Computed values

## CdZn5SSe5 (P3m1), -1.6% uniaxial strain along [11-20]
DFT (PBEsol) results
conduction-band effective mass: 0.10 m_e

## Al3PAs2 (Immm)
MACE-MPA-0 (machine-learned potential) results
K0: 90 GPa

## PbTe (lead monotelluride) (P6_3/mmc), +1% uniaxial strain along [0001]
MACE-MPA-0 (machine-learned potential) results
mean atomic volume: 36 Å3/atom
experiment: unstrained PbTe (Fm-3m): volume 33.36 Å³/atom (120 K, diffraction)

## RuPd8 (I4/mmm)
PET-OMat-S (machine-learned potential) results
lowest zone-center optical phonon frequency (negative if imaginary): 109.6 cm⁻¹

## Ga2Al2NP3 (P3m1), +1.5% uniaxial strain along [0001]
r2SCAN meta-GGA results
E_strain: 2.528 meV atom⁻¹
uniaxial stress σ (positive in tension): 3.056 GPa

## MnPtCu2 (P4/mmm), at 2.5 GPa
DFT (PBEsol) results
orbital magnetic moment μL of the most magnetic species: 0.010 μB

## CsAs4N3O6 (P6/mmm), +3.6% shear strain between [1-100] and [11-20]
DFT (PBEsol) results
remark: doubtful
mh* (harmonic average over directions): 2.433 m_e

## C6H8B2Te4 (P-1), at 2 GPa
HSE06+D3 results
calculated minimum vertical band gap: 1.921 eV

## MgFe2Pd9 (I4/mmm)
WC results
calculated band-gap energy: 0.0 eV

## SiC (P3m1), +2.25% shear strain between [11-20] and [0001]
HSE06 hybrid DFT results
photon energy at which the absorption coefficient reaches 10 μm⁻¹: 5.712 eV
spectral reflectance at 589 nm: 18.43 %
refractive index at a wavelength of 589 nm: 2.505
absorption index k at 589 nm: 0.000
refractive index at a wavelength of 193 nm: 3.617
absorption index k at 193 nm: 0.529
experiment: unstrained SiC (α, 6H, P63mc): refractive index 2.67

## NaAuSe (Cmme)
r2SCAN meta-GGA results
lowest zone-center optical phonon frequency (negative if imaginary): 46.10 cm⁻¹

## InGa2TeSe2, sheet, +2% uniaxial strain in its plane, at right angles to a shortest lattice vector
SCAN results
mh* (harmonic average over directions): 0.250 m_e